Cu2Ga4VZr (space group P4mm); HSE12s; DOS within ~0.2 eV of E_F: 0.398 states/eV per atom
GaHgLa (space group P6_3/mmc); HSE06; DOS within ~0.2 eV of E_F: 0.487 states/eV per atom
Au4La2Pd3 (space group Fmmm), under biaxial strain of -3% in the (100) plane, other dimensions fixed; PBEsol; DOS within ~0.2 eV of E_F: 0.380 states/eV per atom; E(ε) − E(0): 37.63 meV per atom; direction-averaged in-plane stress σ_ip (positive for tension): -11.29 GPa
MnPtZn2 (space group P4/mmm), under an applied pressure of 2.5 GPa; HSE06; DOS within ~0.2 eV of E_F: 0.338 states/eV per atom; spin polarization near E_F: -15.91 %; maximum local spin moment: 4.329 μB
Au2Fe3Ho (space group P6/mmm), constrained to the HoFe3Cu2 lattice; HSE06 (remark: doubtful: the run may have ended in a false, metastable or unconverged electronic or spin state); DOS within ~0.2 eV of E_F: 1.070 states/eV per atom; spin polarization near E_F: -72.42 %; maximum local spin moment: 3.431 μB
Fe (space group Fm-3m), uniaxial strain ∥ [111]: +1.5%, transverse dimensions constant; rMS-RPBEl; DOS within ~0.2 eV of E_F: 1.233 states/eV per atom; mean Fermi speed: 2.965 10⁵ m/s; spin polarization near E_F: -36.64 %
ordered Ge0.125Si0.875 (space group R-3m), under biaxial strain of +2.4% in the (0001) plane, other dimensions fixed; GFN1-xTB (tight binding); DOS within ~0.2 eV of E_F: 0.733 states/eV per atom; E(ε) − E(0): 17.49 meV per atom; direction-averaged in-plane stress σ_ip (positive for tension): 4.684 GPa
ZrHf2N (space group P4/nmm); HSE06; DOS within ~0.2 eV of E_F: 0.399 states/eV per atom; Hill shear modulus: 96.90 GPa; VRH Young's modulus: 239.8 GPa; elastic stiffness coefficient c11: 301.2 GPa; elastic stiffness coefficient c12: 72.88 GPa; elastic stiffness coefficient c13: 106.7 GPa
AgAl3Ga3Sr (space group P4mm); vdW-DF2 (remark: doubtful); DOS within ~0.2 eV of E_F: 0.246 states/eV per atom
Al3Cu3MoNb (space group Pmm2), +1.2% [001] uniaxial strain; HSE06; DOS within ~0.2 eV of E_F: 0.343 states/eV per atom
Au3Cu2Sn (space group Cmmm); HSE12s; DOS within ~0.2 eV of E_F: 0.234 states/eV per atom; Hill shear modulus: 17.89 GPa; VRH Young's modulus: 50.98 GPa; ν (Hill average): 0.425; speed of sound (longitudinal, polycrystalline): 3.146 km s⁻¹; isotropic aggregate V_S: 1.137 km s⁻¹
GaLaNiSi (space group Cmcm); r2SCAN; DOS within ~0.2 eV of E_F: 0.522 states/eV per atom; Hill shear modulus: 55.45 GPa; VRH Young's modulus: 140.3 GPa; ν (Hill average): 0.265; speed of sound (longitudinal, polycrystalline): 5.168 km s⁻¹; isotropic aggregate V_S: 2.920 km s⁻¹
Cr2N4NbW (space group P3m1), under biaxial strain of +1.6% in the (0001) plane, other dimensions fixed; AM05; DOS within ~0.2 eV of E_F: 0.425 states/eV per atom
Co3Nb2Pt (space group R-3m); mBEEF (remark: doubtful: the average over energy may be far from the value at the Fermi level itself, and can even change the other way); DOS within ~0.2 eV of E_F: 1.251 states/eV per atom
Ag2Sn5 (space group C2/m), constrained to the Ag2In5 lattice; r2SCAN (remark: doubtful); DOS within ~0.2 eV of E_F: 0.395 states/eV per atom
InCuO (space group Cmme), at 7.5 GPa; optB88-vdW; DOS within ~0.2 eV of E_F: 0.173 states/eV per atom
Co2SnTi (space group P4/mmm), (001) in-plane biaxial strain of +1%; r2SCAN; DOS within ~0.2 eV of E_F: 0.203 states/eV per atom; mean Fermi speed: 5.388 10⁵ m/s; spin polarization near E_F: 76.01 %; maximum local spin moment: 1.308 μB; E(ε) − E(0): 2.525 meV per atom; direction-averaged in-plane stress σ_ip (positive for tension): 2.765 GPa; vs expt.: unstrained Co2SnTi (Fm-3m): ordered moment 1.03 μB (for Co, Moment per Co)
AlIn2P3 (space group C2/m); PBEsol; DOS within ~0.2 eV of E_F: 0.310 states/eV per atom
In4Pd2Sc3 (space group P-6); HISS+SOC; DOS within ~0.2 eV of E_F: 0.221 states/eV per atom
Pb3Pt2 (space group P-3m1); PBEsol; DOS within ~0.2 eV of E_F: 0.438 states/eV per atom; Hill shear modulus: 16.69 GPa; VRH Young's modulus: 46.90 GPa; elastic stiffness coefficient c11: 105.8 GPa; elastic stiffness coefficient c12: 77.79 GPa; elastic stiffness coefficient c13: 72.01 GPa
HfMo4Ta3 (space group P4/mmm); r2SCAN; DOS within ~0.2 eV of E_F: 0.939 states/eV per atom
K2BaIrO5 (space group Immm); BLYP; DOS within ~0.2 eV of E_F: 0.737 states/eV per atom
Ag3CuLiZn4 (space group Imm2), (010) in-plane biaxial strain of +1%; PBEsol; DOS within ~0.2 eV of E_F: 0.270 states/eV per atom; E(ε) − E(0): 1.559 meV per atom; direction-averaged in-plane stress σ_ip (positive for tension): 1.711 GPa
ordered WGe0.5Sn1.5 (space group Cm), [010]–[001] shear strain: +2.25%; rev-vdW-DF2; DOS within ~0.2 eV of E_F: 0.299 states/eV per atom
alpha-ThSi2-type LaSi2 (space group I41/amd); HISS; DOS within ~0.2 eV of E_F: 0.420 states/eV per atom
C2NbSi (space group P6_3mc); LDA; DOS within ~0.2 eV of E_F: 0.424 states/eV per atom
MgSi4Sr (space group P6/mmm); HSE06; DOS within ~0.2 eV of E_F: 0.351 states/eV per atom
AlF5Ta (space group Immm); mBEEF (remark: doubtful: a missing or small moment may come from starting with too little spin, or none); DOS within ~0.2 eV of E_F: 1.020 states/eV per atom
Ag2GaInLa4 (space group R-3m); HSE06; DOS within ~0.2 eV of E_F: 0.632 states/eV per atom
Zr2Ta2C3 (space group C2/m); TASK; DOS within ~0.2 eV of E_F: 0.265 states/eV per atom
Al2MoTi3 (space group Cmmm), constrained to the Ti3MoGa2 lattice; r²SCAN+SOC; DOS within ~0.2 eV of E_F: 0.404 states/eV per atom
Si (space group Pm-3m), (001) in-plane biaxial strain of +2.25%; optB88-vdW; DOS within ~0.2 eV of E_F: 0.470 states/eV per atom; mean Fermi speed: 12.61 10⁵ m/s